With PET-MAD-S 1.6+D3(BJ) (machine-learned potential), we obtain for monoclinic GaSe (C2/m, #12) a V/N of 25.1 Å^3/atom. As measured, GaSe (P63/mmc) has a volume of 24.24 Å³/atom (diffraction). Calculations on L10 FePt (P4/mmm) with LDA (VWN) yield a magnetic moment per atom of 1.57 μB per atom. In the lab, it shows a net moment of 1.7 μB/atom. Calculations on monoclinic ordered InP0.75As0.25 (Cm, #8) with PBEsol yield a cell length a of 13.90 Å, a b-axis length of 4.194 Å, a length of lattice vector c of 7.260 Å, a density of 4.997 g/cm^3, a nearest-neighbor distance averaged over all atoms of 2.553 Å and an angle β between the conventional lattice vectors a and c of 100.1 degrees. With PBEsol, we obtain for a two-dimensional crystal of MoTe2 (+4.5% uniaxial strain in its plane, at right angles to a shortest lattice vector, other dimensions held) an E_vac − E_CBM of 3.96 eV. Calculations on Y3TaO7 (Cmcm) (+2% biaxial strain in the (001) plane) with PBE yield a longest Y bond length in the first coordination shell of 2.696 Å and a strain perpendicular to the (001) plane of -1.296 %. Calculations on monoclinic SnZnO2 (P2_1/m, #11) with SevenNet-l3i5+D3(BJ) (machine-learned potential) yield a frequency of the lowest Γ-point optical mode (negative values denote imaginary frequencies) of 59.76 cm^-1. Calculations on tetragonal ordered Ga0.5Al0.5N (P4/mmm, #123) (+1.6% biaxial strain in the (001) plane, other dimensions held) with PBEsol yield a nearest-neighbor distance averaged over all atoms of 2.071 Å, a shortest N–neighbor distance in the first coordination shell of 2.071 Å and a longest N bond length in the first coordination shell of 2.103 Å. With MACE-MPA-0 (machine-learned potential), we obtain for rhombohedral NaBiTi2O6 (R3, #146) an energy relative to the P4/mmm phase of -54.29 meV per atom. Calculations on TiGeSi (Fdd2) (+1.5% uniaxial strain along [010], other dimensions held) with MACE-MPA-0 (machine-learned potential) yield an energy relative to the unstrained structure of 3.413 meV per atom and a uniaxial stress σ (positive in tension) of 4.759 GPa. Calculations on rhombohedral ordered InSe0.5S0.5 (R3m, #160) (+0.75% biaxial strain in the (0001) plane) with optB88-vdW yield a V/N of 29.7 Å^3/atom. Calculations on TiNbRu2 (P4/mmm) with PBEsol yield a V/N of 14.8 Å^3/atom. Calculations on orthorhombic MgSiN2 (Pna21) with PBEsol yield a longest Mg bond length in the first coordination shell of 2.123 Å. With PBEsol, we obtain for Li2ZrMoO4 (P-6m2) (+3% biaxial strain in the (0001) plane, other dimensions held) (remark: doubtful) an average in-plane normal stress (+ tensile, − compressive) of 9.936 GPa. With PET-OMat-S (machine-learned potential), we obtain for B2 RuAl (Pm-3m, #221) (on the lattice of RuSi) a shear modulus (VRH average) of 120.8 GPa, a modulus of elasticity (Hill average) of 314.4 GPa, an elastic constant C11 of 373.1 GPa, an elastic constant C12 of 208.2 GPa, an elastic constant C44 of 156.1 GPa and a ν_VRH of 0.301. In the lab, unstrained RuAl (Pm-3m) shows a shear modulus of 106 GPa (polycrystal, experimental column of Table 8), a Young's modulus of 267 GPa and a Poisson's ratio of 0.28 (polycrystal, experimental column of Table 8). With PBEsol, we obtain for Cd6SSe4Te (P3m1) a V/N of 28.6 Å^3/atom. With PET-MAD-S 1.6 (machine-learned potential), we obtain for cubic ordered Cd0.75Zn0.25Se (P-43m, #215) (remark: without LO-TO splitting) an ω_max(Γ) of 192 cm^-1.